Simulation summary

With DFT-PBE, we obtain for Lu2Mn2Ge3Si [Immm] a maximum spin magnetic moment on a single atom of 2.220 μB.
With DFT-PBEsol, we obtain for gaspéite (NiCO₃) (remark: not the ground state) a maximum spin magnetic moment on a single atom of 1.590 μB. Experiment gives it an ordered moment of 1.9 μB (for Ni, at 4.5 K, by neutron diffraction, on a powder).
With LAK, we obtain for MnO₂ [Pnnm] a maximum spin magnetic moment on a single atom of 2.753 μB. In experiments on MnO2 (P42/mnm), the ordered moment is 2.34 μB (for Mn).
With DFT-PBEsol, we obtain for CuCrO₂ [C2/m] a maximum spin magnetic moment on a single atom of 2.551 μB. When CuCrO2 (R-3m) is measured, the ordered moment is 2.8 μB (single crystal, for Cr, 5 K, neutron diffraction).
With DFT-r2SCAN, we obtain for NaFeAs [P4/nmm] (-3% biaxial strain parallel to (001)) a maximum spin magnetic moment on a single atom of 2.451 μB. When unstrained NaFeAs (P4/nmm) is measured, the ordered moment is 0.17 μB (for Fe).
With WC, we obtain for EuPdRuAs2 [P4/nmm] a maximum spin magnetic moment on a single atom of 6.655 μB.
Calculations on LuScFe₂O₆ [P1] with PBE+U yield a maximum spin magnetic moment on a single atom of 4.260 μB. As measured, LuScFe2O6 (alloy, P63cm) has an ordered moment of 3.5 μB (for Fe, 5 K, neutron powder diffraction).
Calculations on NaV2O5 [Pmn21] with PBE+U yield a maximum spin magnetic moment on a single atom of 1.010 μB.
Calculations on Sr₃V₂O₅F₂ [I4/mmm] with PBE+U yield a maximum spin magnetic moment on a single atom of 1.810 μB.
With DFT-PBE, we obtain for NaFe₃Si₂ [Imma] a maximum spin magnetic moment on a single atom of 1.960 μB.
Calculations on NaLi₂VF₆ [P2₁/c] with PBE+U yield a maximum spin magnetic moment on a single atom of 1.900 μB.
With DFT-r2SCAN, we obtain for CdFeTa₂O₇ [Ima2] a maximum spin magnetic moment on a single atom of 3.650 μB.